* CuGaAsCl (Cc), -0.75% strain applied along the [010] axis: DFT-PBE a 8.524 Å, cell parameter along the b axis 7.840 Å, cell parameter along the c axis 7.067 Å, ρ_calc 4.172 g/cm^3, average nearest-neighbor distance ⟨d_NN⟩ 2.341 Å, shortest Cl–neighbor distance in the first coordination shell 2.304 Å
* WS2, sheet: DFT-PBEsol a 3.146 Å, average nearest-neighbor distance ⟨d_NN⟩ 2.400 Å, thickness t measured between outermost atomic centres 3.137 Å, shortest W–neighbor distance in the first coordination shell 2.400 Å, longest W–X distance (X = first-shell neighbor) 2.400 Å
* Cu2Cd (P63/mmc), -2% uniaxial strain along [11-20]: DFT-PBEsol a 4.976 Å, cell parameter along the c axis 15.97 Å, ρ_calc 9.426 g/cm^3, average nearest-neighbor distance ⟨d_NN⟩ 2.578 Å, shortest Cu–neighbor distance in the first coordination shell 2.407 Å, longest Cu–X distance (X = first-shell neighbor) 2.911 Å [experiment: unstrained Cu2Cd (MgNi2 type, P63/mmc): a = 5, c = 16.17 Å]
* CaTiCl5 (C2/c), +1.5% strain applied along the [001] axis: DFT-PBEsol a 10.95 Å, cell parameter along the b axis 7.728 Å, cell parameter along the c axis 9.391 Å, ρ_calc 2.435 g/cm^3, average nearest-neighbor distance ⟨d_NN⟩ 2.428 Å, shortest Ti–neighbor distance in the first coordination shell 2.338 Å
* hexagonal Mg2Ni, at a pressure of 15 GPa: DFT-PBE a 4.921 Å, cell parameter along the c axis 12.52 Å, ρ_calc 4.073 g/cm^3, average nearest-neighbor distance ⟨d_NN⟩ 2.512 Å, shortest Ni–neighbor distance in the first coordination shell 2.461 Å, longest Ni–X distance (X = first-shell neighbor) 2.553 Å [experiment: Mg2Ni (Mg2Ni type, P6222) at ambient pressure: density 3.46 g/cm³; Mg2Ni (P6222) at ambient pressure: a = 5.205, c = 13.236 Å]
* GeSi5C2 (R3m): DFT-PBEsol a 3.298 Å, cell parameter along the c axis 36.59 Å, ρ_calc 3.428 g/cm^3, average nearest-neighbor distance ⟨d_NN⟩ 2.074 Å, shortest C–neighbor distance in the first coordination shell 1.903 Å, longest C–X distance (X = first-shell neighbor) 1.995 Å
* 6H-ZnS (P63mc), -3% strain applied along the [0001] axis: DFT-PBE a 3.876 Å, cell parameter along the c axis 18.31 Å, ρ_calc 4.075 g/cm^3, average nearest-neighbor distance ⟨d_NN⟩ 2.330 Å, shortest S–neighbor distance in the first coordination shell 2.328 Å, longest S–X distance (X = first-shell neighbor) 2.353 Å [experiment: unstrained ZnS (6H, P63mc): a = 3.82, c = 18.71 Å, density 4.099 g/cm³]
* TiCl2 (P-3m1): rVV10 a 3.332 Å, cell parameter along the c axis 6.213 Å, ρ_calc 3.302 g/cm^3, average nearest-neighbor distance ⟨d_NN⟩ 2.496 Å [experiment: a = 3.561, c = 5.875 Å, density 3.13 g/cm³ (298 K)]
* In5P4As (I-4m2), ε_biax = -0.75% in the (001) plane: DFT-PBE a 4.217 Å, cell parameter along the c axis 30.21 Å, ρ_calc 4.778 g/cm^3, average nearest-neighbor distance ⟨d_NN⟩ 2.587 Å, shortest In–neighbor distance in the first coordination shell 2.580 Å, longest In–X distance (X = first-shell neighbor) 2.645 Å
* Hf4ZrSe10 (P-3m1), ε_biax = +1.2% in the (0001) plane: PBE+D3(BJ) a 3.767 Å, cell parameter along the c axis 30.19 Å, ρ_calc 7.138 g/cm^3, average nearest-neighbor distance ⟨d_NN⟩ 2.680 Å, shortest Hf–neighbor distance in the first coordination shell 2.677 Å, longest Hf–X distance (X = first-shell neighbor) 2.677 Å
* HfWO4 (Pmn21): DFT-PBE a 3.035 Å, cell parameter along the b axis 9.819 Å, cell parameter along the c axis 4.911 Å, ρ_calc 9.675 g/cm^3, average nearest-neighbor distance ⟨d_NN⟩ 2.021 Å, shortest Hf–neighbor distance in the first coordination shell 2.051 Å
* BiAlO3 (R3m), ε_biax = +1.2% in the (0001) plane: DFT-r2SCAN a 5.434 Å, cell parameter along the c axis 6.699 Å, ρ_calc 8.258 g/cm^3, average nearest-neighbor distance ⟨d_NN⟩ 1.948 Å, ε_zz (z normal to the (0001) plane) -0.272 % [experiment: unstrained BiAlO3 (perovskite, R3c): density 8.201 g/cm³ (from unit-cell volume)]
* alpha-GaPO4 (P3121), -2% biaxial strain in the (0001) plane: DFT-PBE a 4.910 Å, cell parameter along the c axis 11.37 Å, ρ_calc 3.457 g/cm^3, average nearest-neighbor distance ⟨d_NN⟩ 1.595 Å, shortest Ga–neighbor distance in the first coordination shell 1.837 Å, longest Ga–X distance (X = first-shell neighbor) 1.848 Å [experiment: unstrained GaPO4 (P3121): a = 4.873, c = 11.032 Å (173 K, diffraction); unstrained GaPO4 (α-quartz homeotype, P3121): density 3.57 g/cm³ (single crystal, 298 K)]
* rock-salt YSe (Fm-3m), at a pressure of 1 GPa: DFT-PBEsol a 5.671 Å, ρ_calc 6.115 g/cm^3, average nearest-neighbor distance ⟨d_NN⟩ 2.835 Å, shortest Se–neighbor distance in the first coordination shell 2.835 Å, longest Se–X distance (X = first-shell neighbor) 2.835 Å, ΔV/V -1.110 % [experiment: YSe (rock-salt, Fm-3m) at ambient pressure: a = 5.71 Å]
* B3 ZnO: DFT-PBEsol a 4.559 Å, ρ_calc 5.706 g/cm^3, average nearest-neighbor distance ⟨d_NN⟩ 1.974 Å, shortest Zn–neighbor distance in the first coordination shell 1.974 Å, longest Zn–X distance (X = first-shell neighbor) 1.974 Å [experiment: a = 4.47 Å (zinc-blende); ZnO (phase not stated): density 5606 kg/m³, or 5.606 g/cm³ (hexagonal)]
* MoPt2-type VPt2, ε_biax = -1.2% in the (100) plane: DFT-r2SCAN a 2.749 Å, cell parameter along the b axis 3.748 Å, cell parameter along the c axis 8.282 Å, ρ_calc 17.17 g/cm^3, average nearest-neighbor distance ⟨d_NN⟩ 2.669 Å, shortest V–neighbor distance in the first coordination shell 2.679 Å [experiment: VPt2 (Immm): a = 2.73, b = 3.8, c = 8.323 Å (diffraction, on the paper's own axes)]
* cubic perovskite PbSnO3 (Pm-3m), at 6 GPa: DFT-PBE a 4.064 Å, ρ_calc 9.247 g/cm^3, average nearest-neighbor distance ⟨d_NN⟩ 2.201 Å, shortest Sn–neighbor distance in the first coordination shell 2.032 Å, longest Sn–X distance (X = first-shell neighbor) 2.032 Å, ΔV/V -3.631 % [experiment: PbSnO3 (phase not stated) at ambient pressure: density 8.1 g/cm³]
* ZrTaNb2N4 (Pmm2), ε_biax = +2.4% in the (001) plane: DFT-PBEsol a 3.073 Å, cell parameter along the b axis 5.636 Å, cell parameter along the c axis 5.121 Å, ρ_calc 9.624 g/cm^3, average nearest-neighbor distance ⟨d_NN⟩ 2.206 Å, shortest Ta–neighbor distance in the first coordination shell 2.197 Å
* TaNbV2O10 (Pm), -1% strain applied along the [010] axis: DFT-PBE a 4.028 Å, cell parameter along the b axis 3.696 Å, cell parameter along the c axis 12.52 Å, ρ_calc 4.773 g/cm^3, average nearest-neighbor distance ⟨d_NN⟩ 1.785 Å, shortest Ta–neighbor distance in the first coordination shell 1.835 Å
* Cd3PBi (P3m1), at a pressure of 2 GPa: DFT-PBEsol a 4.289 Å, cell parameter along the c axis 7.396 Å, ρ_calc 8.135 g/cm^3, average nearest-neighbor distance ⟨d_NN⟩ 2.750 Å, ⟨d⟩ from the Bi site to its 7 NNs 3.035 Å
* Ca4Mn6MoO16 (Fmm2): PBE+U a 13.46 Å, cell parameter along the b axis 13.48 Å, cell parameter along the c axis 9.554 Å
* HfTiV2O8 (Pm), -3% biaxial strain in the (001) plane: DFT-PBEsol a 5.684 Å, cell parameter along the b axis 3.684 Å, cell parameter along the c axis 9.285 Å, ρ_calc 3.897 g/cm^3, average nearest-neighbor distance ⟨d_NN⟩ 1.821 Å, shortest Hf–neighbor distance in the first coordination shell 1.911 Å
* InBiS2 (P3m1), at a pressure of 6 GPa: DFT-PBEsol a 3.576 Å, cell parameter along the c axis 8.505 Å, ρ_calc 6.839 g/cm^3, average nearest-neighbor distance ⟨d_NN⟩ 2.526 Å, ⟨d⟩ from the In site to its 4 NNs 2.467 Å
* AuIn2Sn2Sb (R3m): DFT-r2SCAN a 4.521 Å, cell parameter along the c axis 28.18 Å, ρ_calc 7.846 g/cm^3, average nearest-neighbor distance ⟨d_NN⟩ 2.895 Å, shortest Sn–neighbor distance in the first coordination shell 2.790 Å, longest Sn–X distance (X = first-shell neighbor) 3.342 Å